Simulation summary

Within HSE06 hybrid DFT, the (110) surface of ordered YSc0.5In0.5N2 (#25) (8.4 Å thick) is found to have a computed band gap of 1.09 eV.
Within HISS, Ni3Pt2U (#44) is found to have a computed band gap of 0.00 eV.
Experimentally, bulk SrTe (Fm-3m) has a smallest direct gap of 3.6 eV (optical spectroscopy). Within evGW0@PBEsol, the (10-10) surface of SrTe (#194) (11.9 Å thick) is found to have a computed band gap of 3.59 eV.
Within PBEsol+DMFT, the (110) surface of Cu4MnSc5 (#123) (4.5 Å thick) is found to have a computed band gap of 0.00 eV.